Calculated properties

At the DFT-PBEsol level, an In2SbBi(010) slab in No. 11 (slab thickness = 7.2 Å) (remark: doubtful) shows a density of states within about 0.2 eV of the Fermi energy of 0.504 states/eV per atom.
According to rSCAN, a Sc3C2F(11-20) slab in No. 164 (slab thickness = 8.3 Å) (remark: doubtful: it includes the strain energy of another functional's geometry) has a surface energy σ of 2.3 J/m².
According to HSE06@PBE, MgZnTe2 in No. 156 has a computed band gap of 2.1 eV.
Experimentally, ZnTe (P63mc) has an optical gap of 3.13 eV (nanostructure, 1.5 nm, (11-20) face, UV-Vis absorption). According to DFT-PBE, the (11-20) surface of wurtzite ZnTe in P63mc (10.9 Å film) has a computed minimum direct energy gap of 1.847 eV.
At the DFT-PBEsol level, a 2H-elemental silicon(10-10) slab (slab thickness 16.7 Å, H-passivated) shows a conduction band minimum below the vacuum level of 3.9 eV.
According to DFT-PBE, Mg4GeSiO8 in No. 46 has a formation energy of -2.6 eV/atom.
According to PET-OMAD-S (machine-learned potential), a ZnSiSb2(11-20) slab in No. 160 (slab thickness = 10.7 Å) has a surface energy σ of 0.5 J/m².
According to DFT-r2SCAN, a hexagonal zirconium ruthenium phosphide(10-10) slab (slab thickness = 16.7 Å) has a density of states within about 0.2 eV of the Fermi energy of 0.607 states/eV per atom.
According to DFT-PBEsol, Ti2Zr3Al in No. 155 has a unit-cell edge length a of 5.272 angstrom and a c-axis length of 14.55 angstrom.
At the DFT-PBE level, Rh2CdGe3 in No. 42 shows a volumetric mass density of 8.717 g/cm3, a mean nearest-neighbour distance of 2.644 angstrom, a unit-cell edge length a of 5.592 angstrom, a lattice parameter b of 8.880 angstrom, a c-axis length of 8.226 angstrom and an average distance between Ge and its 15 nearest neighbours of 3.085 angstrom.
According to DFT-PBE, a LiCuCl2(11-20) slab in No. 156 (slab thickness = 3.9 Å) has a mean nearest-neighbour distance of 2.257 angstrom, a slab thickness between the outermost nuclei of 2.186 angstrom and a shortest interatomic contact of 2.242 angstrom.
According to DFT-PBEsol, neutral H in an interstitial position (H_i) in rock-salt indium(III) nitride in No. 225 (32-atom supercell) has a largest atomic shift in the host crystal of 0.286 angstrom.